Calculated properties

PET-OMAD-S (machine-learned potential) gives GaAl6BSb8 [P-42m, No. 111] a formation energy from the elements of -0.01 eV/atom.
SevenNet-l3i5+D3(BJ) (machine-learned potential) predicts that YTaBr7Cl [P1] has a formation energy from the elements of -1.52 eV/atom.
PBE gives SnGeO4 [Pnc2, No. 30] a formation energy from the elements of -1.57 eV/atom.
PBEsol predicts that InAlN2 [Pna21, No. 33] (remark: doubtful: it includes the strain energy of another functional's geometry) has a formation energy from the elements of -0.75 eV/atom.
revPBE predicts that TaNbVN3 [P3m1, No. 156] (remark: doubtful: it includes the strain energy of another functional's geometry) has a formation energy from the elements of -1.09 eV/atom.
PET-OMAD-S (machine-learned potential) gives BAl5N5P [P3m1] a formation energy from the elements of -1.26 eV/atom.
SevenNet-l3i5 (machine-learned potential) predicts that Cu2TlGaS4 [I-4, No. 82] has a formation energy from the elements of -0.41 eV/atom.
PET-MAD-S 1.6 (machine-learned potential) gives MgSiN2 [P-6m2, No. 187] a formation energy from the elements of 0.36 eV/atom.
PBEsol predicts that Hg4Zn4S3Te5 [P3m1, No. 156] has a formation energy from the elements of -0.28 eV/atom.
SevenNet-l3i5 (machine-learned potential) gives ScAlO3 [Cm, No. 8] a formation energy from the elements of -3.15 eV/atom.
r2SCAN gives Pb2HfTiO6 [I4mm, No. 107] a formation energy from the elements of -2.71 eV/atom.
PBE gives wurtzite BP a formation energy from the elements of -0.46 eV/atom. Experimentally, BP (F-43m) has a formation enthalpy of -115.5 kJ/mol (298 K, fluorine combustion calorimetry).